crystal; symmetry; case; theory; remark; result; measured
Hf3Ni2Si3; Cmcm; +0.8% biaxial strain in the (010) plane; r2SCAN meta-GGA; -; "longest center-to-vertex distance in the Ni coordination polyhedron 2.391 Å; ε⊥ (normal to the (010) plane) -0.739 %"; -
Ag₂Cd; No. 139; biaxial ε∥ = -0.75%, (001) plane; DFT (PBEsol); -; ε⊥ (normal to the (001) plane) 0.981 %; -
CsSb₂Se₆; No. 227; -; DFT-LDA; -; near-Fermi-level density of states (DOS, window half-width ≈ 0.4 eV) 0.566 states/eV per atom; -
WHfO4; Pnc2; -; SevenNet-0 (machine-learned potential); -; mean atomic volume 12.5 A^3/atom; -
fcc Ir; Fm-3m; -; DFT-LDA; -; "near-Fermi-level density of states (DOS, window half-width ≈ 0.2 eV) 0.912 states/eV per atom; average Fermi velocity 7.930 10⁵ m/s"; -
V2S2SeTe; -; sheet; RPBE; doubtful: it includes the strain energy of another functional's geometry; enthalpy of formation -0.65 eV atom⁻¹; -
HgHF; No. 216; -; PET-MAD-S 1.6 (machine-learned potential); -; lowest zone-center optical phonon frequency (negative if imaginary) -377.5 cm⁻¹; -
Cr2Ga2GeO8; C2/m; -; PBE+U; -; enthalpy of formation -2.02 eV atom⁻¹; -
Co₂Pd₃Si₁₀; No. 139; lattice parameters set to Co₂Ni₃Si₁₀ values; r2SCAN meta-GGA; -; calculated band gap 0.00 eV; -
Au₃Cu; No. 221; under uniaxial strain of -1% in the [001] direction; PET-OMAD-S (machine-learned potential); -; lowest zone-center optical phonon frequency (negative if imaginary) 84.28 cm⁻¹; -
SrMnO₃; No. 20; -; AM05; not the ground state; net magnetization 0.60 μB per atom; -
InAlPSb; R3m; -; DFT (PBEsol); -; mean atomic volume 27.2 A^3/atom; -
AlIn₃N₂As₂; No. 6; under uniaxial strain of -1.5% in the [100] direction; PET-OMat-S (machine-learned potential); -; mean atomic volume 19.6 A^3/atom; -
Al4PAs2Sb; Pm; -; PET-MAD-S 1.6+D3(BJ) (machine-learned potential); -; relative energy vs. Pmm2 ordering 5.305 meV per atom; -
Ga₃SbAs₂; No. 156; -; DFT (PBE); -; enthalpy of formation -0.26 eV atom⁻¹; -
SnZr₃O₈; No. 38; lattice parameters set to CeZr₃O₈ values; DFT (PBEsol); -; electron effective mass m* 0.62 m_e; -
FeNbAs2Cl2; P-6m2; spins ferromagnetic; PBE+D3(BJ); -; net magnetization 0.04 μB per atom; -
Sr₂PtSeO₆; No. 87; -; DFT (PBE); -; mean atomic volume 13.0 A^3/atom; -
In₈Te₂Se₃S₃; No. 6; -; PET-MAD-S 1.6+D3(BJ) (machine-learned potential); -; "Hill-averaged shear modulus GH 14.39 GPa; VRH Young's modulus 36.71 GPa; Poisson's ratio (Voigt–Reuss–Hill average) 0.276"; -
cubic CaSnO₃; -; -; DFT (PBEsol); -; calculated band gap 1.78 eV; CaSnO3 (orthorhombic perovskite, Pnma): band gap 4.4 eV
TlSbO₃; No. 148; -; DFT (PBEsol); -; "ρ 6.995 g/cm^3; mean NN distance 2.115 Å; a-axis lattice constant 5.356 Å; unit-cell parameter c 21.45 Å; mean bond length between the Tl site and its 6 nearest neighbours 3.080 Å"; a = 5.315, c = 21.514 Å (powder, X-ray diffraction)
InScAsI; No. 187; -; rev-vdW-DF2; -; enthalpy of formation -0.67 eV atom⁻¹; -
C15 LaIr₂; -; -; r2SCAN meta-GGA; without LO-TO splitting; top zone-centre optical mode 192 cm⁻¹; -
Cd3MgSn2O8; Pm; -1% biaxial strain in the (100) plane; PW91; -; electron effective mass m* 0.18 m_e; -
MnVAs2Br2; Pm; -; DFT (PBEsol); -; mean atomic volume 20.1 A^3/atom; -
B2 WMo; Pm-3m; started as CsCl type; DFT (PBEsol); -; enthalpy of formation -0.01 eV atom⁻¹; -
PdSn₄; No. 68; under uniaxial strain of -1% in the [001] direction; r2SCAN meta-GGA; -; "near-Fermi-level density of states (DOS, window half-width ≈ 0.2 eV) 0.340 states/eV per atom; E_strain 0.620 meV per atom; stress along the uniaxial loading direction (positive for tension) -0.725 GPa"; -
In₃Ga₂AlN₆; No. 156; -; DFT (PBEsol); -; "Hill-averaged shear modulus GH 70.71 GPa; VRH Young's modulus 184.5 GPa; C11 253.8 GPa; C12 107.6 GPa; C13 96.17 GPa"; -
CuPt-ordered In₂PAs; -; -; r2SCAN meta-GGA; -; "a-axis lattice constant 4.246 Å; unit-cell parameter c 20.82 Å; ρ 5.142 g/cm^3; mean NN distance 2.581 Å; shortest As–X distance (X in the first shell) 2.620 Å; longest center-to-vertex distance in the As coordination polyhedron 2.641 Å"; -
Zn₄TeSe₃; No. 215; -; DFT (PBE); -; "lowest zone-center optical phonon frequency (negative if imaginary) 67.94 cm⁻¹; ne − no 0.000"; -
PtAu; Pm-3m; -; PET-OMAD-S (machine-learned potential); -; mean atomic volume 16.0 A^3/atom; -
NbAg; No. 123; lattice parameters set to NbRu values; DFT (PBEsol); doubtful; average Fermi velocity 3.755 10⁵ m/s; -